Calculated properties

ScHfAg4 in P4/mmm, no. 123 by r²SCAN → cell volume per atom 18.5 A^3/atom
ordered Mg0.5Cd0.5PtIn in P-4m2, no. 115 by HSEsol → cell volume per atom 20.9 A^3/atom
Ta3NbHf2C6 in P3m1 by DFT-LDA → cell volume per atom 11.2 A^3/atom
Ta4Zr in P-1, no. 2 by r²SCAN → cell volume per atom 19.0 A^3/atom
Ti4Nb3MoN4 in I4mm, no. 107 by BEEF-vdW → cell volume per atom 12.7 A^3/atom
WIr3 in Pm-3m, no. 221 by HSE → cell volume per atom 14.4 A^3/atom; vs experiment: WIr3 (P63/mmc): volume 14.35 Å³/atom (diffraction)
CuInSiS4 in I-4, no. 82, -1% equibiaxial strain in (001) by PET-OMat-S+D3(BJ) (machine-learned potential) → cell volume per atom 21.0 A^3/atom
ordered Zr0.5Ti0.5N in Pmmn, no. 59 by GGA-PBEsol → cell volume per atom 10.6 A^3/atom
BaSr2AlO in P4/mmm, no. 123 by HSE → cell volume per atom 29.3 A^3/atom
SrLaRu in Cmcm, no. 63 by GGA-PBEsol → cell volume per atom 30.5 A^3/atom
Sn4PbGeSi2 in Cm by r2SCAN+SOC → cell volume per atom 29.9 A^3/atom
Hg2AsI2 in P-1, no. 2, at p = 2 GPa by DFT-LDA → cell volume per atom 26.8 A^3/atom
MnSn in P6/mmm, no. 191 by r²SCAN → cell volume per atom 19.0 A^3/atom
HfCuGe in P6_3/mmc, no. 194 by SOGGA → cell volume per atom 15.4 A^3/atom
AlBP2 in Pmn21, +0.8% uniaxial strain along [001] by DFT-LDA → cell volume per atom 15.4 A^3/atom
Ti3MoCuNi in I4/mmm, +2% biaxial strain in the (110) plane by BEEF-vdW → cell volume per atom 15.1 A^3/atom